| Formula | Space group | Case | Theory | Remark | Result | experimental value |
|---|---|---|---|---|---|---|
| scheelite SrWO4 | I41/a | - | r2SCAN | - | computed E$_g$ (direct) 4.898 eV | - |
| rhombohedral ordered Hg$_{0.75}$Zn$_{0.25}$Se | No. 160 | +2% biaxial strain in the (11-20) plane | PBEsol | - | lowest zone-center optical phonon frequency (negative if imaginary) 21.65 1/cm | - |
| NiSi | Fm-3m | - | PET-OMat-S (machine-learned potential) | - | V/N 13.3 Å3/atom | NiSi (Pnma): volume = 12.09 Å³/atom (diffraction) |
| α-quartz silica | No. 154 | at 12 GPa | HSE06 | - | computed E$_g$ (direct) 8.648 eV | SiO2 (P42/mnm) at ambient pressure: optical gap = 8.75 eV (single crystal, 290 K, optical absorption threshold) |
| PdPtAl4 | P4/mmm | - | r2SCAN | - | V/N 17.1 Å3/atom | - |
| tetragonal HfZr$_4$TiN$_6$ | No. 99 | - | r2SCAN | - | unit-cell parameter a 3.202 Å; c-axis lattice parameter 13.61 Å; theoretical density 8.037 g cm⁻³; average nearest-neighbor distance 2.216 Å | - |
| orthorhombic Ta$_3$Ir$_5$ | No. 38 | - | HSE06 | - | density of states within about 0.2 eV of the Fermi energy 0.350 states/eV per atom | - |
| La6N4SeS | C2/m | - | HSE06 | - | formation energy from the elements -1.69 eV atom⁻¹ | - |
| tetragonal ScHfZr$_2$ | No. 123 | - | HISS+SOC | - | computed VBM–CBM gap 0.00 eV | - |
| rhombohedral MgBe$_2$Zn$_2$Te$_5$ | No. 160 | - | PBEsol | without LO-TO splitting | maximum zone-center phonon frequency (no LO-TO splitting) 482 1/cm | - |
| orthorhombic VTi$_3$C$_2$Si$_2$ | No. 25 | - | SevenNet-l3i5 (machine-learned potential) | - | V/N 12.9 Å3/atom | - |
| tetragonal CdHfN$_2$ | No. 141 | - | r2SCAN | - | formation energy from the elements -0.91 eV atom⁻¹ | - |
| tetragonal ScZrTaO$_6$ | No. 102 | -2.4% biaxial strain in the (001) plane | HSE06 | - | computed VBM–CBM gap 5.10 eV | - |
| tetragonal ordered AuIn$_{0.5}$Al$_{0.5}$Se$_2$ | No. 82 | on the lattice of Ag2InAlSe4 | HISS | - | computed E$_g$ (direct) 0.805 eV | - |
| monoclinic NiPt$_5$Cu$_4$Ga$_2$ | No. 12 | - | BEEF-vdW | - | formation energy from the elements -0.33 eV atom⁻¹ | - |
| tetragonal TiZrGe | No. 139 | - | HSE06 | - | density of states within about 0.2 eV of the Fermi energy 0.515 states/eV per atom | - |